| Compound | Symmetry | Case | observed | Method | Remark | Calculated smallest direct gap [eV] |
|---|---|---|---|---|---|---|
| Sr2InSbO6 | P4/mmm | on the lattice of Ba2InSbO6 | unstrained Sr2InSbO6 (P21/c): band gap = 4.2 eV (powder, diffuse reflectance) | HSE06 | doubtful: the step to a band edge, which was taken from another method's bands, may not hold here | 2.651 |
| AlB3P4 | Imm2 | - | - | HSE06@PBE | - | 1.430 |
| NaBiSSe | R3m | - | - | PBE | - | 1.475 |
| As4SSe5 | - | sheet | - | r²SCAN | - | 1.196 |
| scandium yttrium nitride ScYN2 | P4/mmm | - | - | r2SCAN0 | - | 1.891 |
| tin(IV) oxide | P4_2/nmc | - | SnO2 (tetragonal, P42/mnm): band gap = 3.6 eV | HSE06 | - | 2.905 |
| BN | P-6m2 | - | BN (hexagonal (layered), P63/mmc): smallest direct gap = 6.42 eV (film, 300 K, photocurrent excitation spectroscopy) | GW (G₀W₀@PBE) | - | 5.906 |
| rock-salt caesium bromide | - | at 1 GPa | CsBr (Pm-3m) at ambient pressure: band gap = 7.3 eV | PBE0 | - | 6.519 |